Calculated properties

Q: What does DFT (r2SCAN) give for Co$_{6}$FeMn [Cmmm] (remark: doubtful)?
A: The volume is 11.3 Å³ per atom.

Task: estimate the DFT-PBEsol result for cubic Na$_{3}$SbSe$_{4}$ (under 6 GPa).
Answer: volume 21.3 Å³ per atom
When Na3SbSe4 (I-43m) at ambient pressure is measured, the volume is 26.38 Å³/atom (diffraction).

Task: estimate the CHGNet 0.3.0 (machine-learned potential) result for Si3C2Sn [P3m1].
Answer: volume 15.1 Å³ per atom

Q: What does DFT (r2SCAN) give for NbTl$_{2}$O$_{3}$F [I4mm] (-0.5% strain applied along the [100] axis)?
A: The volume is 16.9 Å³ per atom.

Q: What does DFT-PBEsol give for Ta$_{2}$Hf$_{3}$C$_{3}$N$_{2}$ [I4/mmm]?
A: The volume is 11.4 Å³ per atom.

Q: What does HISS give for FeIrYB$_{2}$ [I-4m2]?
A: The volume is 13.4 Å³ per atom.

Q: What does DFT (r2SCAN) give for HfCdO$_{3}$ [R-3]?
A: The volume is 13.1 Å³ per atom.

Task: estimate the DFT-PBEsol result for Co$_{5}$IrTaTi [Pmm2].
Answer: volume 11.8 Å³ per atom

Task: estimate the hybrid DFT (HSE06) result for CaCoGe [P4/nmm] (at 3 GPa).
Answer: volume 18.0 Å³ per atom

Task: estimate the PET-OMat-S (machine-learned potential) result for V3NbAl2N2 [P3m1] (-3% biaxial strain in the (11-20) plane).
Answer: volume 12.1 Å³ per atom

Task: estimate the rev-vdW-DF2 result for TiSOCl$_{6}$ [P-1].
Answer: volume 24.2 Å³ per atom

Task: estimate the hybrid DFT (HSE06) result for Al$_{5}$NiNbTa [Pmm2].
Answer: volume 15.2 Å³ per atom

Task: estimate the DFT-PBEsol result for Pb$_{2}$NiIr$_{2}$Ti$_{3}$Si [Amm2].
Answer: volume 16.6 Å³ per atom

Task: estimate the PET-OMat-S (machine-learned potential) result for Al$_{4}$Ga$_{3}$NiCa$_{2}$ [P-4m2].
Answer: volume 19.3 Å³ per atom

Task: estimate the r2SCAN+rVV10 result for CdCuNaS$_{2}$ [P3m1] (under 3 GPa).
Answer: volume 18.7 Å³ per atom

Task: estimate the BEEF-vdW result for TaGeSe$_{2}$ [P6$_{3}$/mmc].
Answer: volume 22.8 Å³ per atom

Q: What does MACE-MPA-0 (machine-learned potential) give for Ba2AuN [R3m]?
A: The volume is 29.1 Å³ per atom.

Q: What does PET-MAD-S 1.6 (machine-learned potential) give for SnGeSe2 [C2/m] (+1% uniaxial strain along [0001])?
A: The volume is 25.0 Å³ per atom.

Q: What does DFT (r2SCAN) give for Bi$_{2}$Zr$_{3}$Sb [Cmcm]?
A: The volume is 24.8 Å³ per atom.

Q: What does HSE06+D3 give for HgSe [Pnma]?
A: The volume is 28.8 Å³ per atom.
Experimentally, HgSe (F-43m) has a volume of 28.15 Å³/atom (diffraction).

Task: estimate the rev-vdW-DF2 result for SnAg$_{2}$Cl$_{6}$ [R-3].
Answer: volume 24.2 Å³ per atom

Task: estimate the DFT-PBEsol result for In$_{5}$B$_{2}$P$_{5}$As$_{2}$ [Imm2].
Answer: volume 21.5 Å³ per atom

Q: What does HSEsol give for LiO2 [Fm-3m]?
A: The volume is 7.5 Å³ per atom.
Measurements on it find a volume of 8.59 Å³/atom (diffraction).

Task: estimate the DFT-PBEsol result for Co$_{2}$CrGe [Fm-3m] (-4.5% isotropic strain within the (110) plane).
Answer: volume 10.7 Å³ per atom